Simulation summary

When Ca10CuAg intermetallic (I4/mmm) (+2.4% (110) biaxial strain, out-of-plane dimension fixed) is calculated with HISS, the density of states within about 0.4 eV of the Fermi level is 0.793 states/eV per atom, the energy relative to the unstrained cell is 6.585 meV/atom and the mean in-plane stress, positive in tension is 1.065 GPa. When Ta8Si3Ge (P422) is calculated with DFT-LDA, the density of states within about 0.4 eV of the Fermi level is 0.601 states/eV per atom. When Pd3Ag (Cmmm) is calculated with optB88-vdW, the density of states within about 0.4 eV of the Fermi level is 1.111 states/eV per atom. In experiments on FeGe2 (I4/mcm), the ordered moment is 1.2 μB (for Fe). We ran r²SCAN on iron germanide (FeGe2) (Fmmm) and found that its density of states within about 0.4 eV of the Fermi level is 0.314 states/eV per atom, its highest zone-centre vibration of the computed cell is 308.6 cm⁻¹ and its largest spin moment on one atom is 2.060 μB. When Zn6Cu2Ag2LuLa (Imm2) (-0.8% (010) biaxial strain) is calculated with GGA-PBEsol, the density of states within about 0.4 eV of the Fermi level is 0.450 states/eV per atom, the energy relative to the unstrained cell is 1.195 meV/atom and the mean in-plane stress, positive in tension is -1.440 GPa. We ran vdW-DF-C09 on La4RuIrAg2 intermetallic (Pm) and found that its density of states within about 0.4 eV of the Fermi level is 0.678 states/eV per atom and its energy of mixing from La2IrAg and La2RuAg in the P21/m structure is -1.707 meV/atom. We ran r²SCAN on Si2Ge3C (Imm2) and found that its density of states within about 0.4 eV of the Fermi level is 0.036 states/eV per atom, its highest zone-centre vibration of the computed cell is 651.1 cm⁻¹ and its energy of mixing from Si5C and Ge5C in the Imm2 structure is 70.18 meV/atom. We ran r²SCAN on zirconium titanium vanadium carbide (Zr2Ti3VC6) (P4/mmm) and found that its density of states within about 0.4 eV of the Fermi level is 0.271 states/eV per atom. We ran r2SCAN+D3(BJ) on HfNb3S8 (C2/m) and found that its density of states within about 0.4 eV of the Fermi level is 0.491 states/eV per atom. We ran HISS on Y2InGaSe (Cm) and found that its density of states within about 0.4 eV of the Fermi level is 0.167 states/eV per atom and its energy of mixing from Y2Ga2Se and Y2In2Se in the R-3m structure is 12.87 meV/atom. We ran r²SCAN on Pb3SnO (Pm-3m) and found that its density of states within about 0.4 eV of the Fermi level is 0.266 states/eV per atom. When cadmium mercury thallium chloride (CdHg3Tl4Cl4) (I-42m) is calculated with HSE12, the density of states within about 0.4 eV of the Fermi level is 0.072 states/eV per atom and the energy of mixing from HgTlCl and CdTlCl in the P4/nmm structure is -0.244 meV/atom. We ran LAK on Ga3N2As (Imm2) and found that its density of states within about 0.4 eV of the Fermi level is 0.031 states/eV per atom. When platinum gallium germanide (PtGaGe) (F-43m) is calculated with AM05 (remark: doubtful), the density of states within about 0.4 eV of the Fermi level is 0.349 states/eV per atom. We ran GGA-PBEsol on YHfAg intermetallic (P21/m) and found that its density of states within about 0.4 eV of the Fermi level is 0.836 states/eV per atom and its highest zone-centre vibration of the computed cell is 185.5 cm⁻¹. We ran r2SCAN+rVV10 on V (Im-3m) and found that its density of states within about 0.4 eV of the Fermi level is 1.603 states/eV per atom. We ran GGA-PBEsol on copper iron iodide (Cu2FeI4) (I-42m) and found that its density of states within about 0.4 eV of the Fermi level is 0.446 states/eV per atom, its highest zone-centre vibration of the computed cell is 208.7 cm⁻¹ and its largest spin moment on one atom is 3.181 μB. We ran revTPSS on Mg5HgO6 (P4/mmm) and found that its density of states within about 0.4 eV of the Fermi level is 0.033 states/eV per atom. When CdRuSrBaO6 (Cm) is calculated with r²SCAN, the density of states within about 0.4 eV of the Fermi level is 0.354 states/eV per atom, the spin polarisation near the Fermi level is 98.53 %, the highest zone-centre vibration of the computed cell is 728.7 cm⁻¹, the largest spin moment on one atom is 1.205 μB and the energy of mixing from Sr2RuCdO6 and Ba2RuCdO6 in the C2/m structure is 8.553 meV/atom. We ran HSE12s on Ag3Y6Al2In intermetallic (Immm) and found that its density of states within about 0.4 eV of the Fermi level is 0.520 states/eV per atom. We ran optB88-vdW on RhIn2 intermetallic (I4/mcm) and found that its density of states within about 0.4 eV of the Fermi level is 0.502 states/eV per atom. We ran r2SCAN+rVV10 on calcium hafnium zirconium antimonide (Ca3HfZr2Sb6) (Cm) and found that its density of states within about 0.4 eV of the Fermi level is 0.280 states/eV per atom. When La4Y4Bi3Sb (I4mm) is calculated with r2SCAN+SOC, the density of states within about 0.4 eV of the Fermi level is 0.894 states/eV per atom and the energy of mixing from LaYBi and LaYSb in the P4/nmm structure is 0.990 meV/atom. We ran r²SCAN on W2SeO5 (I4/mmm) and found that its density of states within about 0.4 eV of the Fermi level is 0.389 states/eV per atom and its highest zone-centre vibration of the computed cell is 890.5 cm⁻¹.